Relaxed structures from a DFT study of interstitial Pt in CdS (F-43m)

They can include metastable forms and reference structures, such as a clean host or a free molecule. Learned potentials proposed many of the starting structures, and made any amorphous part.

A periodic cell (Cd64PtS64, charge +2), relaxed in r2SCAN:
129
Lattice="-11.755 0 11.755 0 11.755 11.755 -11.755 11.755 0" pbc="T T T"
Cd -5.853 3.092 2.825
Cd -8.848 11.633 2.835
Cd -2.929 0.031 2.928
Cd -0.015 2.937 2.933
Cd -8.816 5.927 2.897
S -4.391 4.474 4.381
S -7.352 7.359 4.39
S -10.314 10.246 4.385
S -13.231 13.239 4.425
Cd -5.787 0.38 5.784
Cd -8.842 3.058 5.846
Cd -2.843 3.097 5.85
Cd -11.866 11.634 5.849
Cd -5.847 11.656 5.848
Cd -8.908 14.34 5.786
Cd -11.793 5.927 5.879
Cd -5.877 5.913 5.87
Cd -8.827 8.812 5.871
S -7.347 4.455 7.347
S -10.302 7.356 7.348
S -4.391 7.356 7.346
S -13.35 10.187 7.348
S -7.347 10.257 7.347
S -13.101 16.282 7.348
S -10.385 13.053 7.369
S -16.066 13.416 7.37
Cd -11.853 3.097 8.843
Cd -5.853 3.058 8.847
Cd -8.818 5.913 8.824
Cd -2.901 5.927 8.814
Cd -11.796 8.789 8.813
Cd -5.868 8.812 8.822
Cd -17.662 9.378 8.787
Cd -2.827 11.633 8.844
Cd -8.847 11.656 8.845
Cd -14.662 11.834 8.768
Cd -11.795 14.634 8.767
Cd -8.79 17.088 8.788
Cd -8.909 0.38 8.909
Cd -5.784 14.339 8.908
S -10.303 4.474 10.313
S -13.31 7.322 10.255
S -7.342 7.359 10.304
S -10.323 10.207 10.324
S -4.38 10.245 10.308
S -16.105 10.421 10.344
S -13.226 13.231 10.303
S -10.347 16.04 10.342
S -16.125 16.255 10.325
S -13.138 19.142 10.255
S -7.368 13.052 10.383
S -19.082 13.414 10.389
Cd -11.751 11.751 11.749
Cd -11.766 0.031 11.765
Cd -14.679 2.937 11.761
Cd -11.774 5.932 11.777
Cd -5.879 5.927 11.796
Cd -14.687 8.829 11.76
Cd -8.812 8.79 11.796
Cd -17.68 11.832 11.79
Cd -8.772 14.633 11.786
Cd -14.699 14.715 11.751
Cd -11.762 17.636 11.76
Cd -14.672 20.542 11.776
Cd -8.842 3.091 11.868
Cd -5.845 11.633 11.859
S -16.197 7.324 13.136
S -19.104 10.189 13.102
S -7.353 16.282 13.093
S -10.258 19.143 13.137
S -13.225 4.421 13.225
S -13.224 10.285 13.224
S -22.031 13.237 13.227
S -16.145 13.23 13.225
S -10.303 13.23 13.223
S -4.418 13.238 13.222
S -13.224 16.177 13.225
S -13.225 22.051 13.225
S -10.252 7.324 13.312
S -7.344 10.188 13.347
S -16.19 19.142 13.311
S -19.096 16.282 13.355
Cd -14.676 5.933 14.67
Cd -17.637 8.79 14.653
Cd -11.762 8.829 14.687
Cd -14.698 11.751 14.699
Cd -8.769 11.832 14.658
Cd -17.676 14.633 14.661
Cd -11.75 14.715 14.698
Cd -14.686 17.636 14.688
Cd -11.777 20.543 14.673
Cd -20.583 17.676 14.886
Cd -17.616 20.554 14.877
S -16.125 10.207 16.125
S -10.343 10.421 16.104
S -19.08 13.052 16.066
S -13.222 13.23 16.146
S -7.367 13.415 16.059
S -16.1 16.039 16.107
S -10.324 16.255 16.124
S -13.139 7.322 16.194
S -21.99 16.061 16.216
S -13.31 19.142 16.194
S -16.215 22.162 16.214
S -19.094 19.109 16.623
Cd -14.653 8.789 17.635
Cd -23.321 17.676 17.62
Cd -14.879 20.554 17.617
Cd -8.787 9.376 17.661
Cd -11.787 11.833 17.68
Cd -14.654 14.633 17.682
Cd -17.658 17.088 17.659
S -13.098 10.186 19.101
S -16.062 13.051 19.081
S -10.383 13.416 19.079
S -19.1 15.629 19.102
S -13.349 16.282 19.101
S -21.58 19.109 19.107
Pt -19.101 19.11 19.102
S -16.623 19.111 19.097
S -19.103 22.593 19.101
Cd -14.885 17.677 20.582
Cd -23.324 20.552 20.586
S -19.108 19.11 21.58
S -13.218 13.238 22.024
S -16.214 16.062 21.989
S -21.99 22.162 21.99
Cd -17.622 17.677 23.317
Cd -20.588 20.554 23.326

A periodic cell (Cd64PtS64), relaxed in r2SCAN:
129
Lattice="-11.755 0 11.755 0 11.755 11.755 -11.755 11.755 0" pbc="T T T"
Cd -0.034 0.074 0.04
Cd -2.931 0.008 2.935
Cd -5.855 2.971 2.919
Cd -8.822 11.72 2.909
S -4.391 4.419 4.402
S -7.341 7.336 4.396
S -10.289 10.263 4.396
S -13.214 13.226 4.406
Cd -5.81 0.114 5.814
Cd -8.825 14.546 5.78
Cd -8.813 2.961 5.862
Cd -2.909 2.969 5.865
Cd -5.869 5.883 5.872
Cd -8.812 8.804 5.866
Cd -11.769 11.719 5.856
Cd -5.852 11.698 5.853
S -7.339 4.412 7.341
S -10.283 7.34 7.341
S -4.394 7.341 7.343
S -13.229 10.265 7.336
S -7.34 10.266 7.342
S -10.294 13.179 7.336
S -16.117 13.271 7.346
S -13.194 16.163 7.361
Cd -8.82 0.086 8.819
Cd -11.76 2.961 8.809
Cd -5.864 2.956 8.814
Cd -14.692 5.893 8.797
Cd -8.811 5.879 8.813
Cd -11.758 8.807 8.812
Cd -5.865 8.807 8.815
Cd -14.72 11.721 8.799
Cd -8.811 11.728 8.814
Cd -2.914 11.735 8.832
Cd -11.854 14.562 8.787
Cd -5.779 14.555 8.829
Cd -8.833 16.844 8.839
Cd -14.676 17.645 8.816
Cd -0.008 8.89 8.893
S -10.281 4.411 10.285
S -13.226 7.338 10.283
S -7.34 7.343 10.285
S -16.172 10.273 10.258
S -10.284 10.27 10.286
S -4.397 10.27 10.291
S -13.273 13.153 10.314
S -7.335 13.183 10.296
S -19.078 13.255 10.301
S -16.144 16.174 10.283
S -13.216 19.105 10.297
S -10.426 15.898 10.427
Cd -14.718 8.814 11.736
Cd -17.632 11.729 11.739
Cd -5.834 17.564 11.742
Cd -8.896 20.628 11.74
Cd -14.685 2.953 11.763
Cd -8.808 2.956 11.761
Cd -11.749 5.885 11.753
Cd -8.81 8.81 11.759
Cd -11.765 11.717 11.767
Cd -5.856 11.727 11.774
Cd -14.706 14.686 11.759
Cd -17.623 17.634 11.753
Cd -11.763 17.637 11.756
Cd -14.691 20.565 11.769
Cd -8.788 14.562 11.858
S -13.213 4.41 13.228
S -16.155 7.312 13.213
S -10.279 7.341 13.23
S -13.228 10.239 13.233
S -19.103 10.281 13.219
S -7.336 10.271 13.233
S -22.027 13.249 13.244
S -16.163 13.201 13.218
S -4.4 13.229 13.22
S -19.087 16.169 13.232
S -13.231 16.152 13.224
S -7.355 16.156 13.203
S -16.157 19.095 13.232
S -10.297 19.1 13.209
S -13.223 22.046 13.224
S -10.313 13.152 13.279
Cd -11.749 2.95 14.699
Cd -14.667 5.892 14.702
Cd -17.635 8.799 14.658
Cd -11.728 8.82 14.721
Cd -14.688 11.739 14.686
Cd -8.796 11.726 14.727
Cd -17.616 14.685 14.683
Cd -11.765 14.691 14.7
Cd -20.552 17.647 14.694
Cd -14.703 17.613 14.698
Cd -8.815 17.645 14.673
Cd -17.62 20.565 14.701
Cd -11.766 20.561 14.685
S -16.14 10.232 16.14
S -19.06 13.145 16.109
S -7.341 13.273 16.123
S -10.284 16.173 16.14
S -13.184 7.321 16.185
S -10.256 10.279 16.182
S -13.223 13.208 16.159
S -21.995 16.138 16.162
S -16.176 16.158 16.172
S -19.089 19.104 16.173
S -13.23 19.091 16.151
S -16.155 22.051 16.156
Cd -14.659 8.807 17.639
Cd -11.741 11.744 17.63
Cd -14.687 14.69 17.615
Cd -23.464 17.582 17.623
Cd -11.752 17.634 17.621
Cd -14.697 20.562 17.614
Cd -17.659 17.634 17.654
Cd -20.458 20.63 17.676
S -18.985 15.896 18.985
S -22.171 19.295 18.992
S -13.224 10.298 19.102
S -16.11 13.149 19.062
S -10.298 13.261 19.08
S -13.23 16.169 19.086
S -16.166 19.098 19.081
S -19.056 22.23 19.059
Cd -17.663 20.629 20.449
Pt -20.429 19.384 20.49
S -13.236 13.252 22.035
S -16.147 16.132 22.002
S -22.067 22.169 22.065
S -18.923 19.305 22.217

A periodic cell (Cd64PtS64, charge +1, atomic moments summing to 0.8 μB), relaxed in r2SCAN:
129
Lattice="-11.755 0 11.755 0 11.755 11.755 -11.755 11.755 0" pbc="T T T"
Cd -0.039 0.071 0.04
Cd -2.931 2.943 0.014
Cd -5.801 5.783 0.022
Cd -8.915 8.945 0.071
Cd -0.009 2.946 2.938
Cd -5.858 2.961 2.922
Cd -8.816 5.886 2.933
Cd -5.886 8.807 2.931
Cd -8.838 11.74 2.928
Cd -14.688 11.756 2.936
S -4.396 4.418 4.402
S -7.346 7.337 4.401
S -10.292 10.266 4.401
S -13.219 13.223 4.408
Cd -5.805 0.108 5.808
Cd -8.836 14.541 5.79
Cd -11.762 17.543 5.819
Cd -8.81 2.966 5.863
Cd -2.916 2.963 5.863
Cd -5.874 5.881 5.874
Cd -8.819 8.805 5.873
Cd -2.933 8.807 5.884
Cd -11.776 11.719 5.861
Cd -5.865 11.705 5.866
S -7.341 4.414 7.342
S -10.287 7.339 7.343
S -4.401 7.338 7.347
S -13.236 10.26 7.341
S -7.344 10.263 7.345
S -10.298 13.177 7.347
S -16.125 13.263 7.349
S -13.193 16.159 7.372
Cd -8.822 0.107 8.82
Cd -11.763 2.964 8.814
Cd -5.864 2.964 8.809
Cd -14.678 5.884 8.802
Cd -8.814 5.881 8.814
Cd -2.936 5.885 8.816
Cd -11.755 8.806 8.811
Cd -5.872 8.805 8.82
Cd -14.727 11.714 8.794
Cd -8.815 11.715 8.818
Cd -2.929 11.743 8.838
Cd -5.787 14.545 8.842
Cd -11.855 14.551 8.804
Cd -8.822 16.808 8.817
Cd -0.078 8.947 8.912
S -10.284 4.413 10.285
S -13.226 7.338 10.283
S -7.342 7.339 10.287
S -16.195 10.258 10.274
S -10.287 10.263 10.29
S -4.401 10.268 10.294
S -13.282 13.14 10.317
S -7.344 13.178 10.302
S -19.081 13.263 10.297
S -16.145 16.17 10.286
S -13.219 19.104 10.293
S -10.414 15.938 10.418
Cd -14.698 8.81 11.74
Cd -17.635 11.762 11.745
Cd -8.815 2.963 11.762
Cd -11.75 5.882 11.752
Cd -5.871 5.879 11.752
Cd -8.809 8.805 11.757
Cd -11.762 11.711 11.767
Cd -5.859 11.72 11.78
Cd -14.704 14.687 11.758
Cd -11.777 17.65 11.773
Cd -14.699 20.566 11.774
Cd -8.799 14.553 11.86
S -13.222 4.417 13.228
S -16.171 7.332 13.21
S -10.281 7.338 13.229
S -13.232 10.245 13.238
S -19.089 10.307 13.238
S -7.34 10.261 13.24
S -22.034 13.25 13.239
S -16.159 13.208 13.221
S -4.403 13.223 13.223
S -13.225 16.148 13.221
S -19.087 16.167 13.231
S -7.364 16.158 13.2
S -16.156 19.088 13.232
S -10.291 19.102 13.215
S -13.221 22.041 13.223
S -10.312 13.142 13.287
Cd -14.683 5.892 14.695
Cd -8.802 5.884 14.681
Cd -11.736 8.809 14.704
Cd -14.692 11.744 14.691
Cd -8.793 11.713 14.732
Cd -17.621 14.687 14.684
Cd -11.761 14.69 14.701
Cd -14.697 17.611 14.695
Cd -17.615 20.559 14.697
Cd -11.772 20.564 14.696
S -16.147 10.247 16.147
S -19.064 13.154 16.116
S -7.346 13.262 16.13
S -10.285 16.17 16.143
S -13.197 7.331 16.185
S -10.271 10.258 16.202
S -13.223 13.211 16.157
S -21.995 16.135 16.16
S -16.169 16.153 16.167
S -19.094 19.094 16.174
S -13.231 19.087 16.153
S -16.156 22.04 16.159
Cd -11.747 11.766 17.632
Cd -14.686 14.689 17.621
Cd -17.635 17.633 17.633
Cd -11.751 17.634 17.624
Cd -20.45 20.646 17.63
Cd -14.692 20.558 17.613
S -18.975 15.909 18.978
S -13.239 10.31 19.087
S -16.117 13.157 19.065
S -10.298 13.264 19.08
S -13.229 16.167 19.087
S -16.169 19.091 19.092
S -22.172 19.24 19.073
S -19.063 22.21 19.067
Pt -20.354 19.405 20.384
Cd -17.618 20.648 20.448
S -13.237 13.249 22.035
S -16.151 16.133 22
S -22.059 22.158 22.056
S -19.043 19.246 22.196

A periodic cell (Cd64PtS64, charge +2), relaxed in r2SCAN:
129
Lattice="-11.755 0 11.755 0 11.755 11.755 -11.755 11.755 0" pbc="T T T"
Cd -0.176 0.154 0.102
Cd -5.811 5.801 0.071
Cd -0.03 2.921 2.913
Cd -8.813 5.914 2.909
Cd -2.963 5.856 2.921
Cd -11.748 8.818 2.944
Cd -8.818 11.747 2.943
S -4.433 4.393 4.4
S -7.359 7.37 4.388
S -10.303 10.299 4.397
S -13.256 13.209 4.385
Cd -5.824 0.117 5.737
Cd -0.167 5.753 5.726
Cd -8.833 3.049 5.827
Cd -5.885 5.909 5.843
Cd -2.987 2.908 5.856
Cd -11.773 5.914 5.863
Cd -14.693 8.82 5.887
Cd -8.832 8.829 5.864
Cd -11.773 11.761 5.864
Cd -8.836 14.675 5.864
S -7.353 4.451 7.325
S -10.305 7.368 7.331
S -4.422 7.372 7.321
S -13.241 10.3 7.334
S -7.366 10.3 7.324
S -10.307 13.226 7.327
S -13.274 16.133 7.339
S -16.225 13.198 7.366
Cd -11.807 3.054 8.809
Cd -5.842 3.056 8.791
Cd -14.723 5.916 8.827
Cd -8.839 5.912 8.798
Cd -2.958 5.914 8.769
Cd -11.772 8.831 8.805
Cd -5.915 8.828 8.786
Cd -14.698 11.747 8.818
Cd -8.836 11.759 8.797
Cd -3.036 11.788 8.779
Cd -11.772 14.674 8.797
Cd -5.876 14.675 8.812
Cd -8.759 0.495 8.884
Cd -17.621 8.786 8.914
Cd -0.345 8.975 8.877
Cd -8.693 17.461 8.929
S -10.311 4.456 10.289
S -13.245 7.373 10.282
S -7.365 7.362 10.268
S -16.179 10.314 10.304
S -10.308 10.301 10.268
S -4.432 10.287 10.26
S -13.257 13.238 10.265
S -7.362 13.223 10.265
S -10.318 16.125 10.296
S -16.133 16.224 10.278
S -13.239 19.091 10.302
S -18.989 13.422 10.412
Cd -5.907 5.891 11.728
Cd -8.846 8.828 11.719
Cd -3.006 8.812 11.73
Cd -11.785 11.763 11.724
Cd -5.899 11.762 11.724
Cd -14.693 14.728 11.741
Cd -8.818 14.679 11.747
Cd -2.954 14.684 11.744
Cd -8.845 3.066 11.805
Cd -11.791 5.915 11.759
Cd -20.487 8.786 11.762
Cd -14.707 8.829 11.757
Cd -17.594 11.791 11.803
Cd -11.721 17.63 11.769
S -13.236 4.395 13.207
S -16.157 7.352 13.236
S -10.309 7.376 13.218
S -19.097 10.311 13.209
S -13.261 10.322 13.208
S -7.365 10.289 13.194
S -22.026 13.212 13.185
S -4.425 13.207 13.21
S -16.148 13.285 13.244
S -10.334 13.252 13.186
S -7.368 16.137 13.236
S -13.225 16.195 13.209
S -16.17 19.094 13.204
S -10.28 19.148 13.187
S -13.24 22.008 13.191
S -19.111 16.231 13.266
Cd -11.816 8.832 14.635
Cd -5.885 8.814 14.611
Cd -8.845 11.797 14.584
Cd -8.865 5.922 14.69
Cd -17.642 8.828 14.68
Cd -2.968 11.743 14.678
Cd -14.692 11.803 14.699
Cd -17.646 14.732 14.7
Cd -11.771 14.721 14.68
Cd -5.894 14.68 14.684
Cd -14.696 17.642 14.685
S -13.262 7.37 16.128
S -16.188 10.321 16.123
S -10.366 10.378 16.071
S -19.123 13.24 16.134
S -7.426 13.224 16.15
S -22.052 16.143 16.128
S -10.311 16.222 16.118
S -19.068 19.099 16.143
S -13.247 19.131 16.144
S -13.22 13.261 16.166
S -16.171 16.198 16.16
S -16.209 22.011 16.16
Cd -8.728 8.997 17.269
Cd -14.764 8.829 17.568
Cd -17.664 11.765 17.605
Cd -11.742 11.829 17.643
Cd -14.704 14.724 17.616
Cd -17.608 17.636 17.665
S -13.312 10.368 19.013
S -16.193 13.248 19.052
S -10.323 13.359 19.072
S -19.08 16.123 19.065
S -13.271 16.222 19.083
S -22.026 18.802 19.102
S -16.198 19.15 19.116
S -19.345 22.027 19.386
Pt -21.203 20.663 19.915
S -21.756 22.01 21.774
S -13.244 13.227 21.964
S -16.154 16.139 22.024
S -19.039 19.007 22.107

A periodic cell (Cd27PtS27, charge +2), relaxed in r2SCAN with forces of up to 0.14 eV/Å left:
55
Lattice="-8.8163 0 8.8163 0 8.8163 8.8163 -8.8163 8.8163 0" pbc="T T T"
Cd -5.727 2.881 2.885
Cd -5.816 8.773 2.957
Cd -8.864 11.681 2.974
S -4.317 4.399 4.349
S -7.429 7.353 4.342
S -10.39 10.25 4.429
Cd -6.007 5.757 5.589
Cd -8.664 2.913 5.876
Cd -2.928 3.037 5.941
Cd -11.674 5.816 5.896
Cd -14.541 8.808 5.864
Cd -8.874 8.808 5.85
Cd -8.827 14.768 5.967
S -4.429 7.328 7.01
S -7.451 10.34 7.309
S -7.168 4.393 7.447
S -10.241 7.303 7.362
S -13.128 10.282 7.372
S -10.444 13.528 7.557
Pt -2.692 6.6 8.315
Cd -11.654 2.937 8.76
Cd -8.829 5.845 8.823
Cd -14.583 5.873 8.789
Cd -11.681 8.797 8.832
Cd -5.986 9.064 8.838
Cd -8.828 11.901 8.846
Cd -8.768 17.5 8.772
Cd -14.765 11.401 8.906
Cd -5.234 5.793 8.958
S -7.14 7.233 10.242
S -4.272 10.207 10.219
S -10.227 15.905 10.152
S -10.233 4.364 10.289
S -13.165 7.344 10.283
S -10.182 10.277 10.259
S -7.196 13.18 10.264
S -16.284 10.099 10.385
S -13.521 12.889 10.606
Cd -11.673 5.903 11.706
Cd -8.682 8.864 11.728
Cd -8.734 14.555 11.716
Cd -11.694 17.501 11.682
Cd -11.617 11.695 11.797
Cd -14.784 14.565 12.122
S -10.144 7.344 13.132
S -13.18 10.241 13.237
S -7.194 10.268 13.209
S -13.128 16.087 13.218
S -10.179 13.161 13.262
S -16.335 13.102 13.408
Cd -11.51 8.921 14.552
Cd -14.639 11.715 14.696
S -13.166 13.166 16.145
S -16.028 16.153 16.129
S -10.14 10.275 16.163

A periodic cell (Cd27PtS27, charge +2), relaxed in r2SCAN:
55
Lattice="-8.8163 0 8.8163 0 8.8163 8.8163 -8.8163 8.8163 0" pbc="T T T"
S -4.539 4.571 4.272
S -10.324 10.205 4.302
S -7.378 7.4 4.355
Cd -2.949 3.703 5.866
Cd -5.943 5.992 5.884
Cd -8.766 8.757 5.926
Cd -5.861 11.737 5.899
Pt -11.385 9.899 6.239
S -7.329 4.394 7.295
S -4.42 7.368 7.341
S -13.324 10.211 7.3
S -10.277 7.234 7.352
S -7.349 10.27 7.351
S -10.172 13.43 7.46
Cd -8.832 0.047 8.798
Cd -8.785 5.793 8.843
Cd -5.902 8.807 8.832
Cd -8.831 11.735 8.792
Cd -2.952 11.729 8.808
Cd -5.893 14.675 8.809
Cd -5.909 3.075 8.873
Cd -2.966 5.999 8.873
Cd -11.703 8.76 8.859
S -13.271 7.399 10.246
S -10.333 4.392 10.299
S -7.348 7.297 10.283
S -16.171 10.328 10.274
S -10.279 10.275 10.275
S -4.421 10.272 10.285
S -13.169 13.221 10.286
S -7.361 13.214 10.266
S -10.24 16.194 10.298
Cd -8.756 3.074 11.721
Cd -11.744 5.99 11.682
Cd -3.049 8.701 11.675
Cd -8.804 8.81 11.725
Cd -5.917 11.731 11.711
Cd -14.712 14.638 11.741
Cd -8.817 14.678 11.733
Cd -14.689 8.894 11.75
Cd -11.728 11.741 11.765
S -10.292 7.368 13.207
S -13.216 10.297 13.225
S -7.345 10.272 13.204
S -10.256 13.205 13.206
S -13.231 16.064 13.218
S -16.164 13.218 13.282
Cd -5.956 8.706 14.585
Cd -8.761 6.001 14.667
Cd -11.757 8.835 14.69
Cd -8.819 11.733 14.672
Cd -11.767 14.597 14.678
S -10.291 10.295 16.151
S -13.236 13.201 16.189
S -16.147 16.194 16.208

A periodic cell (Cd27PtS27), relaxed in r2SCAN with forces of up to 0.10 eV/Å left:
55
Lattice="-8.8163 0 8.8163 0 8.8163 8.8163 -8.8163 8.8163 0" pbc="T T T"
Cd -5.807 5.819 0.028
Cd -2.928 0.072 2.909
Cd -5.859 3.054 2.872
Cd -5.876 8.78 2.944
Cd -8.861 11.626 2.897
S -4.401 4.426 4.418
S -7.363 7.333 4.419
S -10.317 10.258 4.46
Cd -5.865 0.767 5.894
Cd -8.914 3.052 5.889
Cd -2.841 3.072 5.878
Cd -5.888 5.889 5.893
Cd -8.834 8.787 5.905
Cd -2.944 8.777 5.868
Cd -5.881 11.668 5.896
S -7.371 4.418 7.359
S -10.326 7.33 7.366
S -4.407 7.33 7.364
S -7.377 10.242 7.383
S -10.228 13.287 7.375
S -13.09 10.516 7.484
Cd -8.871 5.869 8.828
Cd -11.767 8.814 8.838
Cd -5.899 8.779 8.829
Cd -2.913 11.663 8.844
Cd -8.835 11.757 8.832
Cd -5.913 3.043 8.901
Cd -11.749 14.703 8.854
S -10.292 4.345 10.296
S -13.199 7.316 10.306
S -7.399 7.329 10.283
S -16.134 10.234 10.257
S -10.304 10.289 10.307
S -4.458 10.271 10.297
S -13.243 13.262 10.323
S -7.389 13.255 10.28
S -10.268 16.206 10.269
Cd -6.044 5.827 11.791
Cd -11.716 5.871 11.762
Cd -8.824 8.82 11.766
Cd -11.788 11.776 11.758
Cd -8.863 14.713 11.764
S -13.027 15.923 12.969
S -7.472 10.508 13.112
S -10.258 7.322 13.234
S -13.215 10.237 13.216
S -16.217 13.022 13.205
S -10.349 13.259 13.225
Pt -14.687 15.861 14.539
Cd -17.548 14.67 14.624
Cd -11.837 14.664 14.792
S -10.276 10.256 16.124
S -13.219 13.075 16.217
S -16.196 16.023 16.277
Cd -8.818 8.848 17.598

A periodic cell (Cd27PtS27, charge +2), relaxed in HSE06:
55
Lattice="-8.8163 0 8.8163 0 8.8163 8.8163 -8.8163 8.8163 0" pbc="T T T"
Cd -2.845 0.41 2.846
Cd -5.921 3.042 2.901
Cd -2.895 5.777 2.898
Cd -5.968 8.428 2.852
S -4.408 4.4 4.412
S -7.481 7.14 4.435
S -10.143 10.481 4.435
Cd -11.809 6.439 5.827
Cd -8.817 8.814 5.797
Cd -5.828 11.2 5.832
Cd -2.899 3.04 5.92
Cd -5.924 5.776 5.922
Cd -5.976 0.409 5.974
Cd -2.846 8.425 5.97
S -7.408 4.324 7.408
S -10.242 7.433 7.393
S -7.383 10.18 7.39
S -10.224 13.283 7.409
S -4.431 7.137 7.481
S -13.201 10.481 7.491
Cd -8.818 0.009 8.819
Cd -8.818 5.875 8.817
Cd -11.84 8.813 8.818
Cd -5.792 8.812 8.818
Cd -8.816 11.742 8.818
Cd -14.736 11.821 9.027
Cd -11.706 14.642 9.008
S -4.433 10.484 10.147
S -10.224 4.325 10.231
S -13.2 7.14 10.157
S -7.388 7.431 10.244
S -10.244 10.178 10.249
S -7.408 13.286 10.229
S -16.103 10.159 10.348
S -10.346 16.277 10.345
S -13.209 13.216 10.766
Cd -17.422 11.82 11.717
Cd -9.011 14.646 11.707
Cd -5.821 6.433 11.809
Cd -8.815 8.81 11.841
Cd -11.804 11.201 11.802
S -10.149 7.137 13.206
S -13.221 9.707 13.228
S -7.492 10.483 13.204
S -15.683 13.216 13.242
Pt -13.223 13.224 13.228
S -10.764 13.223 13.213
S -13.226 16.74 13.226
Cd -9.032 11.823 14.735
Cd -17.435 14.64 14.744
S -13.236 13.223 15.69
S -10.345 10.159 16.107
S -16.107 16.277 16.108
Cd -11.715 11.823 17.425
Cd -14.743 14.645 17.442

A periodic cell (Cd27PtS27, charge +1, net moment 1 μB), relaxed in HSE06:
55
Lattice="-8.8163 0 8.8163 0 8.8163 8.8163 -8.8163 8.8163 0" pbc="T T T"
Cd -2.863 0.126 2.87
Cd -5.861 2.977 2.903
Cd -5.881 8.708 2.85
S -4.383 4.403 4.382
S -7.338 7.314 4.383
S -10.217 10.317 4.416
Cd -8.788 2.977 5.834
Cd -8.885 8.7 5.837
Cd -5.861 0.116 5.854
Cd -2.908 2.978 5.858
Cd -5.852 5.867 5.852
Cd -2.85 8.711 5.886
Cd -5.878 10.945 5.869
S -7.323 4.405 7.323
S -10.311 7.286 7.348
S -4.381 7.314 7.341
S -13.178 10.325 7.335
S -10.251 13.235 7.341
S -7.452 10.06 7.458
Cd -8.81 0.082 8.817
Cd -11.659 2.881 8.811
Cd -5.837 2.978 8.787
Cd -8.79 5.864 8.793
Cd -14.78 5.995 8.845
Cd -11.741 8.832 8.786
Cd -8.818 11.769 8.809
Cd -11.711 14.7 8.823
Cd -5.832 8.7 8.89
S -13.17 7.32 10.246
S -4.407 10.316 10.223
S -7.341 13.231 10.245
S -10.252 4.382 10.271
S -7.344 7.287 10.318
S -16.092 10.293 10.272
S -10.266 10.273 10.258
S -13.184 13.226 10.282
S -10.258 16.204 10.262
Cd -8.793 2.887 11.68
Cd -11.736 5.86 11.728
Cd -8.796 8.835 11.731
Cd -11.734 11.75 11.728
Cd -8.818 14.697 11.708
Cd -14.549 14.775 11.728
S -13.096 10.065 13.099
S -10.252 7.322 13.165
S -7.338 10.324 13.172
S -10.278 13.222 13.178
S -16.255 13.367 13.178
S -13.166 16.328 13.171
Pt -14.461 13.548 14.498
Cd -11.715 14.776 14.543
Cd -8.856 5.999 14.773
S -10.264 10.29 16.098
S -16.153 16.281 16.149
S -13.141 13.374 16.285

A periodic cell (Cd27PtS27), relaxed in HSE06 with forces of up to 0.17 eV/Å left:
55
Lattice="-8.8163 0 8.8163 0 8.8163 8.8163 -8.8163 8.8163 0" pbc="T T T"
Cd -5.869 8.703 2.838
Cd -2.87 0.129 2.876
Cd -5.864 2.974 2.898
S -4.382 4.405 4.379
S -7.335 7.312 4.376
S -10.219 10.325 4.406
Cd -8.803 2.981 5.837
Cd -8.882 8.715 5.825
Cd -5.866 0.101 5.858
Cd -2.903 2.977 5.86
Cd -5.854 5.868 5.855
Cd -2.839 8.709 5.873
Cd -5.88 11.004 5.882
S -7.329 4.409 7.327
S -10.299 7.303 7.323
S -4.375 7.314 7.338
S -13.182 10.327 7.338
S -10.251 13.235 7.348
S -7.453 10.045 7.458
Cd -8.808 0.087 8.824
Cd -5.839 2.983 8.798
Cd -8.809 5.886 8.802
Cd -11.74 8.808 8.781
Cd -8.815 11.751 8.803
Cd -11.71 14.699 8.825
Cd -5.828 8.71 8.889
S -13.186 7.302 10.233
S -4.401 10.318 10.227
S -7.348 13.227 10.241
S -10.242 4.365 10.266
S -7.331 7.299 10.305
S -16.095 10.294 10.279
S -10.283 10.272 10.269
S -13.184 13.234 10.283
S -10.259 16.206 10.266
Cd -11.722 5.858 11.706
Cd -8.797 8.818 11.727
Cd -17.567 11.745 11.721
Cd -11.761 11.748 11.749
Cd -8.817 14.691 11.706
Cd -14.566 14.749 11.786
S -13.105 10.048 13.106
S -16.266 13.416 13.101
S -10.246 7.305 13.174
S -7.345 10.326 13.176
S -10.279 13.226 13.172
S -13.167 16.349 13.168
Cd -11.773 14.749 14.549
Pt -14.526 13.517 14.591
Cd -17.609 14.76 14.75
S -10.265 10.285 16.104
S -16.165 16.288 16.161
S -13.027 13.435 16.314
Cd -11.693 11.727 17.594
Cd -14.758 14.742 17.583

A periodic cell (Cd27PtS27, charge +4), relaxed in HSE06:
55
Lattice="-8.8163 0 8.8163 0 8.8163 8.8163 -8.8163 8.8163 0" pbc="T T T"
Cd -2.884 2.889 0.058
Cd -0.148 0.176 0.16
Cd -5.727 5.723 0.188
Cd -2.697 0.216 2.732
Cd -0.153 2.792 2.768
Cd -5.856 2.986 2.935
Cd -3 5.853 2.931
Cd -8.751 5.866 3.006
Cd -5.858 8.766 3.004
S -4.397 4.384 4.429
S -7.311 7.316 4.441
S -10.239 10.28 4.466
Cd -5.896 0.491 5.839
Cd -2.962 2.947 5.88
Cd -8.831 2.996 5.895
Cd -5.854 5.862 5.901
Cd -0.519 5.886 5.866
Cd -8.748 8.763 5.895
Cd -2.982 8.82 5.905
Cd -11.592 5.731 6.027
Cd -5.699 11.568 6.06
S -10.277 7.363 7.341
S -7.331 4.388 7.354
S -4.386 7.317 7.366
S -13.169 10.279 7.414
S -7.35 10.259 7.366
S -10.303 13.142 7.427
Cd -8.833 5.856 8.748
Cd -5.882 2.961 8.803
Cd -2.957 5.877 8.822
Cd -5.847 8.813 8.775
Cd -11.709 8.765 8.862
Cd -8.76 11.704 8.868
S -7.435 7.41 10.196
S -10.267 4.43 10.303
S -13.221 7.36 10.303
S -16.103 10.265 10.315
S -10.304 10.292 10.273
S -4.422 10.255 10.311
S -13.174 13.161 10.299
S -7.361 13.208 10.308
S -10.242 16.106 10.297
Cd -5.912 5.907 11.293
Cd -8.853 8.841 11.716
Cd -11.708 11.71 11.807
S -10.37 7.41 13.144
S -7.436 10.358 13.142
S -13.211 10.265 13.221
S -10.279 13.223 13.211
S -15.985 13.292 13.432
S -13.356 15.977 13.399
Pt -15.185 15.145 14.269
S -10.267 10.264 16.143
S -16.028 15.979 16.107
S -13.15 13.158 16.246
